* ZrTiTa2N4 [Pmm2], -1% biaxial strain in the (001) plane: PBEsol mean atomic volume 10.4 Å³/atom
* HfZr2TiTe8 [P2/m]: r2SCAN+D3(BJ) mean atomic volume 29.8 Å³/atom
* alpha-CV2, at a pressure of 10 GPa: r2SCAN mean atomic volume 10.4 Å³/atom; vs lab value: CV2 (Pbcn) at ambient pressure: volume 10.99 Å³/atom (diffraction)
* Ag3CrH6 [C2/m]: HSEsol mean atomic volume 9.5 Å³/atom
* Pt2NiAl3 [Fmmm]: r2SCAN mean atomic volume 16.5 Å³/atom
* Cu4Zn2SiGeS8 [#5], uniaxial strain ε = +2% along [010]: r2SCAN mean atomic volume 18.3 Å³/atom
* GeSi5C5Sn [#25]: PBEsol mean atomic volume 12.5 Å³/atom
* CoNiCu3 [#42], Fmm2 site ordering: PBEsol mean atomic volume 10.9 Å³/atom
* InGaAs2 [#156]: OFR2 mean atomic volume 25.2 Å³/atom
* Ba3SrNi4O8 [Imm2]: PBEsol mean atomic volume 15.0 Å³/atom
* zinc sulfide (ZnS) [#156]: optPBE-vdW mean atomic volume 20.4 Å³/atom; vs lab value: ZnS (16-layer polytype, P63mc): volume 19.78 Å³/atom (diffraction)
* anorpiment (As2S3) [P-1], at 2 GPa: rev-vdW-DF2 mean atomic volume 22.1 Å³/atom; vs lab value: As2S3 (P-1) at ambient pressure: volume 24.42 Å³/atom (diffraction)
* In3GaS4 [#156]: r2SCAN+D4 mean atomic volume 25.3 Å³/atom
* C16H10HgN4O2 [#2], at a pressure of 3 GPa: r2SCAN+D3(BJ) mean atomic volume 9.0 Å³/atom; vs lab value: C16H10HgN4O2 (P-1) at ambient pressure: volume 10.44 Å³/atom (85 K, diffraction)
* InGaAl5P7 [#160], biaxially strained by +1% in the (0001) plane: revPBE0 mean atomic volume 21.7 Å³/atom
* Ba2PdAu3Ga4 [#115]: PBEsol mean atomic volume 21.7 Å³/atom
* CaCrF5 [#71]: PBEsol (remark: doubtful: it relaxed to a cell whose proportions differ from the given one's by over 8%) mean atomic volume 14.3 Å³/atom; vs lab value: CaCrF5 (C2/c): volume 14.11 Å³/atom (diffraction)
* Li4SiGeS6 [#8], biaxially strained by +3% in the (001) plane: r2SCAN mean atomic volume 20.5 Å³/atom
* PtNi3Ge4 [#6]: PBEsol mean atomic volume 13.9 Å³/atom
* La4AsS7 [#115]: SevenNet-0 (machine-learned potential) mean atomic volume 22.9 Å³/atom
* Ir3Zn4 [#166]: PBEsol mean atomic volume 14.6 Å³/atom
* gallium bismuthide (GaBi) [#87], at a pressure of 2 GPa: r2SCAN mean atomic volume 25.1 Å³/atom
* PbSn2Se3 [#71], biaxially strained by +1.5% in the (001) plane: r2SCAN mean atomic volume 28.5 Å³/atom
* Sc6Cu2ZnAg3 [#107]: r2SCAN mean atomic volume 18.7 Å³/atom
* MoFe4Au [#216], biaxially strained by +2% in the (001) plane: PBEsol (remark: doubtful) mean atomic volume 12.5 Å³/atom
* Pb2Si5C5Sn2 [#160]: r2SCAN mean atomic volume 17.1 Å³/atom
* TaGeSe2 [#194]: r2SCAN+SOC mean atomic volume 22.1 Å³/atom
* NaSbV4O12 [#2], biaxially strained by +3% in the (001) plane: PBEsol mean atomic volume 14.9 Å³/atom
* Cd2Al2SiGeO8F2 [C2]: MS1 mean atomic volume 11.1 Å³/atom
* SnSiGeO6 [P1], +0.8% biaxial strain in the (010) plane: rigid-ion Morse (force field) mean atomic volume 16.4 Å³/atom
* molybdenum diselenide (MoSe2) [#187], at a pressure of 4 GPa: r2SCAN+rVV10 mean atomic volume 19.8 Å³/atom
* LiScPdGe [F-43m]: PET-OMat-S (machine-learned potential) mean atomic volume 15.6 Å³/atom